With DFT (PBEsol), we obtain for 4H-Au [P63/mmc] a cell volume per atom of 17 Å3/atom. As measured, Au (Fm-3m) has a volume of 16.96 Å³/atom (diffraction).
With DFT (PBEsol), we obtain for Ti3SeS2 [Cm] a Hill-averaged shear modulus GH of 103.2 GPa and a Hill Young's modulus EH of 250.8 GPa.
With DFT (PBE), we obtain for the (100) surface of ZrTiO4 [C2/m] (10.3 Å film) an IP of 6.0 eV.
With PET-OMat-S (machine-learned potential), we obtain for Sn2SiGe3 [Cm] (remark: without LO-TO splitting) a highest-frequency Γ mode without LO–TO splitting of 357 1/cm.
Calculations on neutral V_Si (next to 4 Si) in Si3C [P-4m2] (32-atom host supercell, C-rich regime) with r2SCAN meta-GGA yield an E_f of -0.3 eV.
Calculations on HfZr2Se5Te [Cm] with PBE+rVV10L (remark: doubtful: the average over energy may be far from the value at the Fermi level itself, and can even change the other way) yield a DOS within ~0.2 eV of EF of 0.152 states/eV per atom.
Calculations on ordered Hf0.5Ti0.5N [P-6m2] with DFT (PBEsol) yield a lattice parameter a of 3.028 Å and a c of 5.221 Å.
Calculations on the (001) surface of Zintl phase sodium thallide (film thickness 11.2 Å) with DFT (PBEsol) yield an average nearest-neighbor distance of 3.247 Å, a film thickness t from the outermost nuclear positions of 10.08 Å and a shortest interatomic contact of 3.183 Å.